Computed values

We ran DFT-r2SCAN on Ti6InAlN2 [Fm-3m] and found that its volume per atom is 14.3 A^3/atom.
When KCoH8 [I-4m2] is calculated with DFT-r2SCAN, the volume per atom is 9.8 A^3/atom.
We ran r2SCAN+rVV10 on LiTl2InF6 [Fm-3m] and found that its volume per atom is 14.4 A^3/atom.
When RbHgCl3 [P63/mmc] is calculated with DFT-r2SCAN, the volume per atom is 30.0 A^3/atom.
We ran DFT-r2SCAN on Tl7Cu2F11 [Amm2] and found that its volume per atom is 18.7 A^3/atom.
We ran DFT-HSE06 on Cs16Lu5Al11O32 [P1] and found that its volume per atom is 20.7 A^3/atom.
When Ba2Pt10Ag2Hg5 [C2] is calculated with DFT-r2SCAN, the volume per atom is 19.6 A^3/atom.
We ran DFT-HSE06 on ferrous oxide (FeO) [P42/mmc] and found that its volume per atom is 12.1 A^3/atom. As measured, FeO (R-3m) has a volume of 10.05 Å³/atom (10 K, diffraction).